Formula  Space group  Theory  Remark  Result  measured
LaSeF  P6_3/mmc  HSE  -  calculated least direct gap 2.60 eV  band gap 2.81 eV (powder, diffuse reflectance)
ordered CoSBr0.5Cl0.5  Pmm2  HSE  -  calculated least direct gap 1.28 eV  -
wurtzite ZnO  P63mc  GGA-PBE  -  calculated least direct gap 0.75 eV  band gap 3.3 eV (298 K)
Mn3CrS3Cl3  C2/m  GGA-PBE  -  calculated least direct gap 0.96 eV  -
PdTa2S6  C2/m  HSE  -  calculated least direct gap 0.72 eV  -
NaTlTaF7  Cmcm  HSE  -  calculated least direct gap 6.35 eV  -
MgThN2  P3m1  HSE06+D3  -  calculated least direct gap 3.18 eV; density 7.56 g/cm³; energy above competing phases 116 meV/atom  -
ordered Cs0.5Rb0.5CuCl3  P2/c  r2SCAN+rVV10  -  calculated least direct gap 0.87 eV  -
Cs6Tl2Pb3Sn4  P1  HSE  -  calculated least direct gap 0.89 eV  -
RbCoF4  Cmcm  r2SCAN+U  -  calculated least direct gap 2.79 eV  -
SrS2  I4/mcm  HSE  -  calculated least direct gap 3.04 eV  -
Nd2FeAlO6  P2_1/c  r2SCAN+U  4f levels left out  calculated least direct gap 2.76 eV  -
elpasolite Cs2NaYF6  -  HSE  -  calculated least direct gap 9.12 eV; density 4.31 g/cm³; energy above competing phases -18 meV/atom  -
LuOF  Pnma  HSE  -  calculated least direct gap 7.57 eV  -
KSnSb  P6_3mc  HSE  -  calculated least direct gap 0.72 eV  -
CrSBr  F-43m  HSE  -  calculated least direct gap 2.44 eV  CrSBr (Pmmn): band gap 1.5 eV (approximate)